Simulation summary

Experiment gives EuAuSb (P63/mmc) a = 4.669, c = 8.486 Å (Ni2In type, powder, X-ray diffraction).
Task: estimate the GGA-PBEsol result for EuAuSb [P63/mmc, #194].
Answer: length of lattice vector a 4.666 angstrom and c 8.066 angstrom

Experimentally, TiNi3 (P63/mmc) has a = 5.093, c = 8.32 Å (DO24).
Q: What does MS2 give for D024 TiNi3?
A: The length of lattice vector a is 5.043 angstrom and the c is 8.219 angstrom.

As measured, Mn2P2O7 (C2/m) has a = 6.62, b = 8.578, c = 4.538 Å (powder, 296 K, X-ray diffraction, on the paper's own axes).
Q: What does BLYP give for thortveitite-type manganous pyrophosphate?
A: The length of lattice vector a is 6.793 angstrom, the b-axis lattice constant is 8.698 angstrom, the c is 4.648 angstrom and the lattice angle β is 103.73 °.

As measured, URu2Si2 (I4/mmm) has a = 4.128, c = 9.592 Å (ThCr2Si2 type, 294 K).
Task: estimate the RPBE result for URu2Si2 [I4/mmm, #139].
Answer: length of lattice vector a 4.176 angstrom and c 9.626 angstrom

Experimentally, Ca2CuO3 (Immm) has a = 3.259, b = 3.779, c = 12.239 Å (diffraction, on the paper's own axes).
Q: What does BEEF-vdW give for Ca2CuO3 [Immm]?
A: The length of lattice vector a is 3.303 angstrom, the b-axis lattice constant is 3.848 angstrom and the c is 12.281 angstrom.

As measured, LaBr3 (P63/m) has a = 7.97, c = 4.51 Å (Y(OH)3 type).
Task: estimate the vdW-DF-cx result for hexagonal lanthanum(III) bromide.
Answer: length of lattice vector a 7.898 angstrom and c 4.480 angstrom

Q: What does GGA-PBE give for Tl3CuNb2Se12 [P21/c, #14] (remark: it relaxed far from the starting structure)?
A: The length of lattice vector a is 9.931 angstrom, the b-axis lattice constant is 13.934 angstrom, the c is 17.366 angstrom and the lattice angle β is 119.03 °.

Experiment gives Ba2BiInS5 (Cmc21) a = 4.253, b = 18.252, c = 12.685 Å (293 K, diffraction, on the paper's own axes).
Q: What does r2SCANh give for Ba2BiInS5 [Cmc21, #36]?
A: The length of lattice vector a is 4.180 angstrom, the b-axis lattice constant is 18.474 angstrom and the c is 12.901 angstrom.

Task: estimate the HSEsol result for dithallium tritelluride [Cc, #9].
Answer: length of lattice vector a 11.866 angstrom, b-axis lattice constant 6.671 angstrom, c 10.225 angstrom and lattice angle β 122.31 °

Experiment gives CsSnCl3 (Pm-3m) a = 5.589 Å (powder XRD).
Q: What does MS2 give for cubic cesium trichlorostannate [Pm-3m, #221]?
A: The length of lattice vector a is 5.601 angstrom.

In the lab, HoPt2 (Fd-3m) shows a = 7.591 Å (diffraction).
Task: estimate the vdW-DF2 result for cubic Laves phase HoPt2.
Answer: length of lattice vector a 7.892 angstrom

In experiments on Ga2Sn2S5 (Pna21), a = 12.41, b = 6.22, c = 10.88 Å (diffraction, on the paper's own axes).
Q: What does BLYP give for Ga2Sn2S5 [Pna21, #33]?
A: The length of lattice vector a is 13.232 angstrom, the b-axis lattice constant is 6.683 angstrom and the c is 11.324 angstrom.

When PtTe (R-3m) is measured, a = 3.958, c = 19.819 Å (295 K, powder X-ray diffraction).
Q: What does rev-vdW-DF2 give for PtTe [R-3m, #166]?
A: The length of lattice vector a is 3.992 angstrom and the c is 20.193 angstrom.

In the lab, Cs2CuCl4 (Pnma) shows a = 9.65, b = 7.48, c = 12.35 Å (orthorhombic, 0.3 K, Pnma setting, quoted from earlier diffraction work, on the paper's own axes).
Q: What does BEEF-vdW give for Cs2CuCl4 [Pnma]?
A: The length of lattice vector a is 10.108 angstrom, the b-axis lattice constant is 7.875 angstrom and the c is 12.733 angstrom.

Measurements on Rb2SnBr6 (Fm-3m) find a = 10.678 Å (powder X-ray diffraction).
Q: What does GGA-PBE give for cubic rubidium hexabromostannate(IV)?
A: The length of lattice vector a is 11.008 angstrom.

Measurements on NbAl3 (I4/mmm) find a = 3.842, c = 8.604 Å (D0_22, polycrystal, about 0.6 at.% Ni dissolved, X-ray diffraction).
Task: estimate the r²SCAN result for D022 niobium trialuminide.
Answer: length of lattice vector a 3.834 angstrom and c 8.578 angstrom

In the lab, Li2CdGeS4 (Pmn21) shows a = 7.737, b = 6.85, c = 6.369 Å (single crystal, 295 K, single-crystal X-ray diffraction, on the paper's own axes).
Q: What does vdW-DF-cx give for Li2CdGeS4 [Pmn21]?
A: The length of lattice vector a is 7.742 angstrom, the b-axis lattice constant is 6.845 angstrom and the c is 6.394 angstrom.

Task: estimate the B3LYP result for K2EuGeSe5 [P21/c].
Answer: length of lattice vector a 12.177 angstrom, b-axis lattice constant 10.349 angstrom, c 9.170 angstrom and lattice angle β 90.92 °

When Ni4B3 (Pnma) is measured, a = 11.954, b = 2.982, c = 6.568 Å (diffraction, on the paper's own axes).
Task: estimate the GGA-PBE result for orthorhombic Ni4B3.
Answer: length of lattice vector a 11.958 angstrom, b-axis lattice constant 3.000 angstrom and c 6.578 angstrom

In the lab, CsTmCdTe3 (Cmcm) shows a = 4.457, b = 16.824, c = 11.696 Å (293 K, diffraction, on the paper's own axes).
Task: estimate the r2SCAN+rVV10 result for CsTmCdTe3 [Cmcm, #63].
Answer: length of lattice vector a 4.453 angstrom, b-axis lattice constant 16.736 angstrom and c 11.683 angstrom

Experiment gives CuInS2 (I-42d) a = 5.528, c = 11.08 Å (chalcopyrite, 298 K).
Q: What does GGA-PBE give for chalcopyrite copper indium disulfide [I-42d, #122]?
A: The length of lattice vector a is 5.579 angstrom and the c is 11.238 angstrom.

Task: estimate the vdW-DF-cx result for KSbSe2 [P-1].
Answer: length of lattice vector a 6.427 angstrom, b-axis lattice constant 6.390 angstrom, c 12.463 angstrom, α 99.33 °, lattice angle β 99.98 ° and interaxial angle gamma 102.94 °

Experiment gives InTe (Fm-3m) a = 6.154 Å (NaCl type, metastable, retained from high pressure, X-ray powder diffraction).
Task: estimate the r2SCANh result for InTe [Fm-3m].
Answer: length of lattice vector a 6.220 angstrom

When NaBa4Sb3O12 (Im-3m) is measured, a = 8.221 Å (cubic).
Task: estimate the LDA result for NaBa4Sb3O12 [Im-3m, #229].
Answer: length of lattice vector a 8.186 angstrom

In experiments on FePt (P4/mmm), a = 2.719, c = 3.722 Å (CuAu type (L1_0), primitive tetragonal cell, c/a = 1.369).
Q: What does r²SCAN give for L10 FePt [P4/mmm]?
A: The length of lattice vector a is 2.732 angstrom and the c is 3.726 angstrom.

In experiments on La4Ni3O10 (Cmce), a = 5.413, b = 27.96, c = 5.462 Å (diffraction, on the paper's own axes).
Q: What does PBE+U give for La4Ni3O10 [Cmce]?
A: The length of lattice vector a is 5.481 angstrom, the b-axis lattice constant is 28.183 angstrom and the c is 5.632 angstrom.

Task: estimate the optB86b-vdW result for β-K3AlF6 [I4/m].
Answer: length of lattice vector a 13.302 angstrom and c 8.600 angstrom

Measurements on Cu4O3 (I41/amd) find a = 5.837, c = 9.932 Å.
Task: estimate the r2SCAN+rVV10 result for paramelaconite (Cu4O3).
Answer: length of lattice vector a 5.765 angstrom and c 9.849 angstrom

Q: What does MS2 give for CaB4O7 [P21/c]?
A: The length of lattice vector a is 7.831 angstrom, the b-axis lattice constant is 9.873 angstrom, the c is 14.390 angstrom and the lattice angle β is 121.34 °.

As measured, BiVO4 (I41/a) has a = 5.147, c = 11.722 Å (tetragonal scheelite type).
Q: What does vdW-DF-cx give for tetragonal scheelite bismuth orthovanadate [I41/a, #88]?
A: The length of lattice vector a is 5.118 angstrom and the c is 11.609 angstrom.

When BiSBr (Pnma) is measured, a = 8.155, b = 4.064, c = 9.86 Å (powder X-ray diffraction, on the paper's own axes).
Q: What does HSE give for demicheleite-(Br) (bismuth sulfide bromide)?
A: The length of lattice vector a is 8.234 angstrom, the b-axis lattice constant is 4.054 angstrom and the c is 10.986 angstrom.

As measured, KCN (Pmmn) has a = 4.187 Å (45 K, time-of-flight neutron powder diffraction, on the paper's own axes).
Q: What does GGA-PBEsol give for potassium cyanide [Pmmn, #59]?
A: The length of lattice vector a is 4.157 angstrom and the c is 5.269 angstrom.